{"formula": "orthorhombic Nb8Fe", "sg": "Fmmm, No. 69", "case": "at 8 GPa", "xc": "r2SCAN+rVV10", "density of states within about 0.2 eV of the Fermi level [states/eV per atom]": 0.907}
{"formula": "tetragonal Ba2IrO4", "sg": "I4/mmm, No. 139", "case": "+1.6% biaxial strain in the (100) plane", "xc": "hybrid DFT (HSE06)", "theoretical band gap [eV]": 0.00, "experimental value": "Ba2IrO4 (I4/mmm): band gap 0.11 eV (film, 295 K, optical absorption edge)"}
{"formula": "monoclinic C26H28N4O2", "sg": "P21/c, No. 14", "case": "at 1 GPa", "xc": "rVV10", "remark": "without LO-TO splitting", "highest zone-center phonon [cm⁻¹]": 3144}
{"formula": "Mn3ZnGe2", "sg": "P6/mmm", "xc": "DFT (PBEsol)", "formation energy [eV per atom]": 0.03}
{"formula": "KFeO6Br", "sg": "P312", "case": "at 5 GPa", "xc": "DFT-LDA", "largest spin moment on one atom [μB]": 1.608}
{"formula": "rhombohedral Co2AgSb4", "sg": "R-3m, No. 166", "xc": "PET-OMat-S (machine-learned potential)", "formation energy [eV per atom]": -0.02}
{"formula": "orthorhombic Fe6Co2Pt3Ni", "sg": "Amm2, No. 38", "case": "+2.25% biaxial strain in the (100) plane", "xc": "DFT (PBEsol)", "longest distance from Fe to its first shell of neighbours [Å]": 2.938, "strain normal to the (100) plane [%]": -2.990}
{"formula": "trigonal Ba4TaNbO9", "sg": "P3c1, No. 158", "xc": "DD-r2SCANH", "theoretical smallest direct gap [eV]": 6.087}
{"formula": "tetragonal Ca3Fe2O5Cl2", "sg": "I4/mmm, No. 139", "xc": "mBEEF", "magnetic moment [μB per atom]": 0.79}
{"formula": "tetragonal RhPt8", "sg": "I4/mmm, No. 139", "case": "+1.5% uniaxial strain along [001], other dimensions held", "xc": "HSEsol", "density of states within about 0.2 eV of the Fermi level [states/eV per atom]": 1.477}
{"formula": "orthorhombic ScBi3Se2Te4", "sg": "Imm2, No. 44", "xc": "DFT (PBEsol)", "formation energy [eV per atom]": -0.32}
{"formula": "tetragonal UWN4", "sg": "P4/mmm, No. 123", "case": "+1% biaxial strain in the (001) plane", "xc": "hybrid DFT (HSE06)", "density of states within about 0.2 eV of the Fermi level [states/eV per atom]": 0.133, "energy relative to the unstrained cell [meV/atom]": 5.005, "mean in-plane stress, positive in tension [GPa]": 7.417}